DFT results

Ru6AgNi [P-6m2] was studied in revTPSS, where its calculated band gap equals 0.00 eV.
Within PBEsol, Sc2GaN3 [Immm] (+3.6% uniaxial strain along [100]) is found to have a longest Ga–neighbour distance in the first coordination sphere of 2.206 Å and an average lateral strain of -0.730 %.
ZnTiIr2 [Fm-3m] (-0.8% biaxial strain in the (111) plane) was studied in PBE, where its average volume per atom equals 14.2 Å³ per atom.
GeMgSeTe [P-6m2] was studied in MACE-MPA-0 (machine-learned potential) (remark: doubtful: it includes the strain energy of another functional's geometry), where its ΔH_f equals -0.45 eV/atom.
Ti4TaNb2Al9 [Pmmm] (biaxially strained by +3% in the (010) plane) was studied in PBEsol, where its D(E) averaged from about 0.4 eV below to about 0.4 eV above E_F equals 0.629 states/eV per atom.
LiAgGeO3 [Pmm2] (+0.5% uniaxial strain along [001]) was studied in HSE06@PBE, where its calculated E_g^dir equals 2.532 eV.
Na2EuCP2 [P21/c] was studied in PBE+U, where its net magnetization equals 0.00 Bohr magnetons per atom.
Within PBEsol, SrPbSiGeO6 [Pmmm] (biaxially strained by +1.5% in the (001) plane) is found to have a calculated E_g^dir of 0.789 eV.
Ta2NbWO8 [P2/m] was studied in PBE, where its D(E) averaged from about 0.4 eV below to about 0.4 eV above E_F equals 0.443 states/eV per atom and its relative energy vs. C2/m ordering equals 2.966 meV atom⁻¹.
Within r²SCAN, SnGeS2 [P4/mmm] is found to have a cell length a of 3.973 Å, a c-axis length of 5.616 Å, a mass density of 4.784 g/cm³ and an avg. NN distance r_NN of 2.808 Å.
Within PET-MAD-S 1.6 (machine-learned potential), HfZr3Mo2N6 [P-3m1] (biaxially strained by -0.5% in the (11-20) plane) is found to have a strain energy E_s of 1.016 meV atom⁻¹ and a mean in-plane normal stress in the tension-positive convention of -2.694 GPa.
Within PET-MAD-S 1.6 (machine-learned potential), Pb5Se3Te2 [C2/m] (biaxially strained by +0.5% in the (001) plane) is found to have an average volume per atom of 32.0 Å³ per atom.
Sc2MnAlO6 [P4/mmm] (at a pressure of 8 GPa) was studied in PBE, where its D(E) averaged from about 0.2 eV below to about 0.2 eV above E_F equals 0.320 states/eV per atom, its spin polarization near E_F equals -56.76 % and its largest local spin magnetic moment μ_spin equals 2.227 μ_B.
In4AlP5 [R3m] was studied in LDA, where its average volume per atom equals 23.9 Å³ per atom.
KLiNb2O6 [R32] was studied in PBE, where its calculated band gap equals 1.99 eV.
CoNiGeSi [P21] (biaxially strained by +3% in the (010) plane) was studied in PBE, where its D(E) averaged from about 0.2 eV below to about 0.2 eV above E_F equals 0.477 states/eV per atom.
SrZn2Ag [P4/mmm] was studied in PBE+D3(BJ), where its D(E) averaged from about 0.2 eV below to about 0.2 eV above E_F equals 0.528 states/eV per atom and its average electron speed at the Fermi level equals 5.206 10⁵ m/s.
SnGeSSe [Pm] was studied in r2SCAN+rVV10, where its calculated E_g^dir equals 1.125 eV.
PtCo3Si4 [P4mm] was studied in PET-OMat-S (machine-learned potential), where its average volume per atom equals 12.3 Å³ per atom.
Within PBEsol, Na4AgAlSn2 [C2/m] (+1% uniaxial deformation along [001]) (remark: doubtful) is found to have a D(E) averaged from about 0.2 eV below to about 0.2 eV above E_F of 0.156 states/eV per atom.
Within CHGNet 0.3.0 (machine-learned potential), BeAu2 [I4/mmm] (remark: doubtful: it relaxed to a cell whose proportions differ from the given one's by over 8%; without LO-TO splitting) is found to have an ω_max(Γ) of 283 cm⁻¹.
An atomically thin sheet of Bi2SeTe2 was studied in HSEsol, where its calculated band gap equals 1.40 eV.
ScCoO3 [P4mm] (at a pressure of 3 GPa) was studied in PBEsol (remark: doubtful), where its spin polarization near E_F equals -29.54 %.
Ga2AlPAs2 [I-4m2] was studied in PBEsol, where its hole eff. mass (directional harmonic avg.) equals 0.172 m₀.
Within B3PW91, KNbO3 (potassium niobium oxide) [Pm-3m] is found to have a calculated band gap of 3.00 eV.
zinc-blende gallium(III) nitride [F-43m] (biaxially strained by -1.2% in the (001) plane) was studied in PBE+D3(BJ)-ATM, where its strain energy E_s equals 2.679 meV atom⁻¹ and its mean in-plane normal stress in the tension-positive convention equals -3.147 GPa.
Within PBEsol, Pr2MgSnO6 [P4/mmm] is found to have a ΔH_f of -2.62 eV/atom.
sinoite (disilicon dinitride oxide) was studied in PET-MAD-S 1.6 (machine-learned potential), where its average volume per atom equals 11.9 Å³ per atom. Experimentally, it has a volume of 11.81 Å³/atom (diffraction).
CuCrTe2 [P-4m2] (+2% uniaxial strain along [100]) was studied in LDA, where its average volume per atom equals 25.8 Å³ per atom.
Ti3Mo5 [C2/m] was studied in EAM (force field), where its G_H equals 85.99 GPa and its E_Hill equals 223.6 GPa.
BAl3Sb2As2 [Amm2] was studied in PBE+D4, where its Debye temperature derived from elastic moduli equals 352.4 K.
In10GaSn [C2] was studied in r²SCAN, where its D(E) averaged from about 0.4 eV below to about 0.4 eV above E_F equals 0.446 states/eV per atom.